Computed values

optB88-vdW run on AlBN2 (P3m1) (remark: doubtful: it includes the strain energy of another functional's geometry) finished: formation energy per atom = -0.77 eV/atom
PBEsol run on Ca2RuTaO6 (P4/mmm), lattice parameters set to Sr2RuTaO6 values finished: average DOS within approximately ±0.2 eV of the Fermi level = 0.282 states/eV per atom, spin polarization near the Fermi level = -36.23 %, largest local spin magnetic moment μ_spin = 0.750 Bohr magnetons
PBEsol run on Zn2As2O7 (zinc pyroarsenate) (C2/m), +2% (010) biaxial strain, out-of-plane dimension fixed finished: hole effective mass mh* harmonically averaged over directions = 1.916 m0, total energy per atom referenced to zero strain = 7.445 meV per atom, mean biaxial stress (tension positive) = 5.216 GPa
PBEsol run on In6N5P (Cm) finished: average In-site bond length (first coordination sphere) = 2.197 Å
PBEsol run on Mg4MnO5 (I4/mmm), -2% (001) biaxial strain finished: volume per atom = 9.4 A^3/atom
LDA (VWN) run on Sr2OCl2 (Cmmm) finished: calculated band-gap energy = 3.24 eV
SevenNet-l3i5 (machine-learned potential) run on L12 Pd3Fe finished: compression modulus = 187 GPa; vs measured: bulk modulus 183 GPa (atomically ordered cubic (Cu3Au type), high-pressure powder neutron diffraction)
vdW-DF-cx run on Hf2ZrNbO8 (Amm2), applied [001]–[010] shear of +3% (remark: doubtful) finished: average DOS within approximately ±0.4 eV of the Fermi level = 0.302 states/eV per atom
PBEsol run on ordered PbSe0.5Te0.5 (R-3m) finished: formation energy per atom = -0.45 eV/atom
PBEsol run on Sr2TiRuO6 (I4/m) (remark: doubtful: it includes the strain energy of another functional's geometry) finished: formation energy per atom = -2.57 eV/atom
PBE run on LiLu4AlSe8 (F-43m), -2.4% (110) biaxial strain finished: hole effective mass mh* harmonically averaged over directions = 0.354 m0
LDA run on ZrPtS2Se2 (P2/m) finished: calculated direct band gap = 0.492 eV
MACE-MPA-0 (machine-learned potential) run on ZrTa7C8 (I4/mmm), -1.2% biaxial strain in the (001) plane finished: volume per atom = 11.2 A^3/atom
HSE06@PBE run on GaAlBN3 (P3m1), at a pressure of 1.5 GPa finished: calculated band-gap energy = 4.64 eV
GW (G0W0 from PBE) run on AlInGa2O6 (P-3m1) finished: calculated direct band gap = 3.877 eV
PBE run on ordered SnS0.25Se0.75 (P4/mmm), lattice parameters set to Pb4SSe3 values (remark: without LO-TO splitting) finished: highest phonon wavenumber at q = 0 (without LO–TO splitting) = 149 cm⁻¹
LDA run on SrCdO2 (R-3m), lattice parameters set to SrCaO2 values finished: lowest optical-branch frequency at the BZ center (negative for an imaginary mode) = 90.19 cm⁻¹, average electronic part of the relative permittivity = 4.864, directionally averaged long-wavelength refractive index = 2.205, linear birefringence (e-ray index minus o-ray index) = -0.040
MACE-MPA-0 (machine-learned potential) run on Mg2InGa3O8 (R-3m), -0.8% biaxial strain in the (0001) plane finished: total energy per atom referenced to zero strain = 1.444 meV per atom, mean biaxial stress (tension positive) = -2.572 GPa
MACE-MPA-0 (machine-learned potential) run on Fe2CoNi (P2/m) finished: compression modulus = 158 GPa
PBE run on CoNi2Cu2 (R3m), +0.5% (0001) biaxial strain finished: average DOS within approximately ±0.2 eV of the Fermi level = 0.987 states/eV per atom, spin polarization near the Fermi level = -62.01 %, largest local spin magnetic moment μ_spin = 1.661 Bohr magnetons, total energy per atom referenced to zero strain = 0.652 meV per atom, mean biaxial stress (tension positive) = 1.789 GPa
HSE06 run on BiSb (bismuth antimonide) (R3m) (remark: doubtful: the gap is so narrow that the bands may be crossed or inverted) finished: calculated direct band gap = 0.506 eV
PBE run on Na2SrSnO4 (P-6m2) finished: hole effective mass mh* harmonically averaged over directions = 2.818 m0
MACE-MPA-0 (machine-learned potential) run on K2MgSnO4 (F-43m) (remark: without LO-TO splitting) finished: highest phonon wavenumber at q = 0 (without LO–TO splitting) = 814 cm⁻¹
LDA run on WMoS3Se, isolated sheet (remark: doubtful) finished: electron affinity χ = 4.46 eV